Calculated properties

[DFT (r2SCAN)] Ni3O4 (#65), +1.5% biaxial strain in the (001) plane: near-Fermi-level density of states (DOS, window half-width ≈ 0.2 eV) = 0.751 states/eV per atom, strain energy = 2.819 meV atom⁻¹, mean in-plane stress σ∥ (positive = tensile) = 3.572 GPa
[DFT (PBEsol)] BaMgIn3 (#119), +0.75% uniaxial strain along [100]: near-Fermi-level density of states (DOS, window half-width ≈ 0.2 eV) = 0.327 states/eV per atom, strain energy = 0.190 meV atom⁻¹, stress along the uniaxial loading direction (positive for tension) = 0.438 GPa
[BLYP] MnBiNO (#129), at 12 GPa: near-Fermi-level density of states (DOS, window half-width ≈ 0.2 eV) = 0.918 states/eV per atom, electron spin polarization in an energy window around EF = 9.88 %, maximum local spin moment = 1.854 μB
[DFT (PBEsol)] LuNiIn2 (#63), +1.2% biaxial strain in the (001) plane: near-Fermi-level density of states (DOS, window half-width ≈ 0.2 eV) = 0.412 states/eV per atom, strain energy = 1.838 meV atom⁻¹, mean in-plane stress σ∥ (positive = tensile) = 1.330 GPa
[DFT (r2SCAN)] Mn3Ir4Ga (Pmmm), -2.4% biaxial strain in the (001) plane: near-Fermi-level density of states (DOS, window half-width ≈ 0.2 eV) = 0.688 states/eV per atom, electron spin polarization in an energy window around EF = 23.50 %, maximum local spin moment = 3.386 μB
[hybrid DFT (HSE06)] Pt2Pb5 (R-3m): near-Fermi-level density of states (DOS, window half-width ≈ 0.2 eV) = 0.482 states/eV per atom
[r2SCAN+rVV10] AgCu4NiSn2 (#6): near-Fermi-level density of states (DOS, window half-width ≈ 0.2 eV) = 0.367 states/eV per atom
[DFT (PBEsol)] FeCSi (#12) (remark: not the ground state): near-Fermi-level density of states (DOS, window half-width ≈ 0.2 eV) = 0.387 states/eV per atom, electron spin polarization in an energy window around EF = -16.56 %, maximum local spin moment = 0.462 μB
[r2SCAN+D3(BJ)] TaS2 (tantalum disulphide) (#42), on the lattice of TaSe2: near-Fermi-level density of states (DOS, window half-width ≈ 0.2 eV) = 0.871 states/eV per atom, average electron speed at the Fermi level = 2.248 10⁵ m/s
[DFT (r2SCAN)] Na6HgSn2 (#12): near-Fermi-level density of states (DOS, window half-width ≈ 0.2 eV) = 0.096 states/eV per atom
[TPSS] Ni (nickel), +0.75% uniaxial strain along [111]: near-Fermi-level density of states (DOS, window half-width ≈ 0.2 eV) = 1.534 states/eV per atom, average electron speed at the Fermi level = 2.939 10⁵ m/s, electron spin polarization in an energy window around EF = -78.93 %, maximum local spin moment = 0.658 μB, strain energy = 0.529 meV atom⁻¹, stress along the uniaxial loading direction (positive for tension) = 2.689 GPa; vs experimental value: unstrained Ni (Fm-3m): ordered moment = 0.62 μB (for Ni, neutron scattering)
[DFT (PBEsol)] NaFeP (#129), at 3 GPa: near-Fermi-level density of states (DOS, window half-width ≈ 0.2 eV) = 0.432 states/eV per atom
[DFT (PBEsol)] Cr2Pt3Cu (#123): near-Fermi-level density of states (DOS, window half-width ≈ 0.2 eV) = 0.820 states/eV per atom, electron spin polarization in an energy window around EF = 17.20 %, maximum local spin moment = 0.418 μB
[AM05] VRuCo2 (#123): near-Fermi-level density of states (DOS, window half-width ≈ 0.2 eV) = 0.957 states/eV per atom, average electron speed at the Fermi level = 3.354 10⁵ m/s
[PBEsol+SOC] Co4PdCu (P-6), -0.8% uniaxial strain along [11-20]: near-Fermi-level density of states (DOS, window half-width ≈ 0.2 eV) = 0.960 states/eV per atom, maximum local spin moment = 1.717 μB, maximum on-site orbital magnetic moment (absolute value) = 0.074 μB
[DFT-LDA] Ta2Ir2Zn (P4/mbm): near-Fermi-level density of states (DOS, window half-width ≈ 0.2 eV) = 0.526 states/eV per atom